1. HfSnO4 (space group Pmn21): r2SCAN+rVV10 cell volume per atom 12 Å3/atom
2. Al9Sr2Ra4 (space group R-3m): DFT (r2SCAN) density 4.87 g/cm3, signed distance to the hull of all other phases (positive above) 34 meV/atom, crystal binding energy relative to isolated atoms 2.98 eV atom⁻¹, density of states at the Fermi level 0.48 per eV per atom
3. AlPO4 with the CAN topology at 360 K and 3.6 bar, single-component CF4: our DFT code (PBE-D4) heat of adsorption 35.4 kJ/mol, barrier to molecular transport through the crystal 0.153 RT, log10 of the Henry's law constant in mmol/(g bar) 0.902
4. PdSrCl4 (space group I4/mcm), Na substituting for Sr: the study of a defect (r2SCAN, against HSE06's band edges, with one trapped carrier's self-interaction removed) energy of formation of the defect with the Fermi energy at the gap centre, in the growth limit that favours it 0.79 eV
5. Rh3Pd on Ru(0001) at 115 °C and 2000 Pa: our DFT code (PBE) lowest swap energy with the first subsurface layer 0.43 eV, energy barrier for O + H 1.29 eV, Ea(OH + H) 0.87 eV, log10 t_clean (t_clean in seconds) 2.11
6. +0.6%-strained InP with cadmium doping of 1×10¹³ cm⁻³: VASP (r2SCAN) (remark: the next with an even envelope) level spacing ΔE (ground to next level) 28.2 meV
7. anti-CdI2-type Ag2F: r2SCAN+rVV10 density 8.96 g/cm3, crystal binding energy relative to isolated atoms 3.27 eV atom⁻¹, density of states at the Fermi level 0.11 per eV per atom; vs experimental value: density 8.6 g/cm³ (298 K)
8. As2O5 (space group C2/c): DFT (r2SCAN) ΔHf -1.1 eV atom⁻¹; vs experimental value: As2O5 (P212121): formation enthalpy -924.9 kJ/mol, or -1.369 eV/atom
9. Bi2ThO4Cl2 (space group I4/mmm): r2SCAN+D4 net magnetic moment μ 0.0 Bohr magnetons per atom
10. Ru2CsP2(001) surface (space group Amm2), different surface termination: r2SCAN+rVV10 surface energy per unit area 0.6 J m⁻²
11. SnIrLa2(100) surface (space group I4/mmm): r2SCAN+rVV10 work function φ 2.6 eV
12. HgPt2Pd4Mg5 (space group P4mm): DFT (r2SCAN) cell volume per atom 16 Å3/atom
13. YBaSb (space group I4/mmm): r2SCAN+rVV10 net magnetic moment μ 0.3 Bohr magnetons per atom
14. orthorhombic CaCsI3: PBEsol, at the ground state's structure predicted Ce³⁺ 5d level position below the host CBM 1.86 eV
15. copper containing trace tantalum at 575 °C under an applied −0.8 GPa: PBEsol barriers and modes in the five-frequency model (remark: positive pressure is hydrostatic tension) log base 10 of the solute diffusivity in square centimeters per second -13.90
16. AlBe4Ni (space group R-3m): DFT (r2SCAN) density 3.72 g/cm3, signed distance to the hull of all other phases (positive above) 42 meV/atom, crystal binding energy relative to isolated atoms 4.17 eV atom⁻¹, density of states at the Fermi level 0.17 per eV per atom
17. tetragonal BiOI (space group P4/nmm): HSE06+D3 calculated Eg^dir 2.60 eV, density 8.40 g/cm3, signed distance to the hull of all other phases (positive above) -55 meV/atom; vs experimental value: smallest direct gap 1.94 eV (298 K, optical absorption), density 8.01 g/cm³ (tetragonal)
18. AlAcF6 (space group R-3): r2SCAN+rVV10 net magnetic moment μ 0.0 Bohr magnetons per atom
19. BiSF (space group P21/m): r2SCAN+rVV10 net magnetic moment μ 0.0 Bohr magnetons per atom
20. beta-AlLi5O4: DFT (r2SCAN) cell volume per atom 9 Å3/atom; vs experimental value: volume 9.35 Å³/atom (diffraction)
21. Ga3InP3As/Ga3InAs4 (cation first, ε = −1.2% in Ga3InAs4): DFT-PBEsol magnitude of the barrier-layer strain εb 1.69 %
22. 10^17 cm⁻³ Cd-doped GaSe from growth at 900 °C and anion share 1: HSE06 defect energies with PBEsol spin-orbit shift acceptor level measured from the valence-band edge 0.256 eV
23. HfCu2I6 (space group P-3): hybrid DFT (HSE06) calculated Eg^dir 2.46 eV
24. NiLa4N(001) surface (space group C2/m), nonmagnetic calculation: DFT (r2SCAN) work function φ 2.7 eV